DFT results

HSE06@PBE predicts that CdZn<sub>3</sub>S<sub>4</sub> (Amm2, No. 38) has a calculated direct band gap of 2.934 eV. Experimentally, Cd0.25Zn0.75S (alloy, P63mc) has a band gap of 3.2 eV (film, optical absorption).
PBE gives NaCl-type ScS a length of lattice vector a of 5.222 Å, a theoretical density of 3.592 g cm⁻³ and a mean nearest-neighbour distance of 2.611 Å. Experiment gives ScS (Fm-3m) a = 5.199 Å (NaCl type, 298 K) and a density of 3.66 g/cm³ (x-ray).